Calculated properties

tetragonal Zn2SnPbSb4 (zinc tin lead antimonide) in I-4 was studied in r2SCAN+rVV10, where its cell volume per atom equals 31.7 Å³/atom.
Within GFN1-xTB (tight binding), tetragonal B2 N1 P1 in I-42d (under biaxial strain of -3.6% in the (001) plane, other dimensions fixed) is found to have an energy difference ΔE with respect to the unstrained lattice of 45.31 meV per atom and an avg. in-plane stress (+ = tension) of -25.09 GPa.
tetragonal Cu-Ir-Zn compound Cu2IrZn in P4/mmm was studied in BEEF-vdW, where its average DOS within approximately ±0.2 eV of the Fermi level equals 0.515 states/eV per atom and its average vF equals 4.841 10⁵ m/s.
Within HSE06+D3, rhombohedral P in R-3m (6 GPa) is found to have a volume change of -34.40 %.
trigonal ordered Hg0.125Zn0.875Se in P3m1 (in the HgZn7S8 lattice) was studied in HSE06, where its theoretical minimum direct energy gap equals 1.793 eV.
Within HSE06, tetragonal Co-Ni-Cd compound CoNiCd2 in P4/mmm is found to have an elastic tensor component C13 of 106.7 GPa, an elastic tensor component C33 of 158.6 GPa, an elastic tensor component C44 of 92.45 GPa, a νH of 0.296, a longitudinal sound speed in the polycrystalline material of 4.574 km s⁻¹ and a transverse acoustic velocity vT in polycrystalline form of 2.464 km s⁻¹.
A15 Nb3Si was studied in MS2, where its average DOS within approximately ±0.2 eV of the Fermi level equals 1.339 states/eV per atom.
In experiments on unstrained MgTe (F-43m), the band gap is 3.67 eV (2 K). cubic MgTe (magnesium telluride) in Fm-3m (under biaxial strain of +4.5% in the (111) plane, other dimensions fixed) was studied in HSE06, where its theoretical energy gap equals 0.71 eV.
cubic MgZrF6 was studied in HSE06, where its theoretical energy gap equals 9.17 eV.
Within PBEsol, monoclinic Cu-Au-Ag compound CuAu3Ag8 in C2/m is found to have a cell volume per atom of 16.3 Å³/atom.
Within MS1, ZrFe3Co2 in Imm2 is found to have an E_f of -0.19 eV/atom.
Within LAK, rhombohedral Ti-Cr compound Ti3Cr2 in R-3m is found to have an average DOS within approximately ±0.2 eV of the Fermi level of 0.667 states/eV per atom.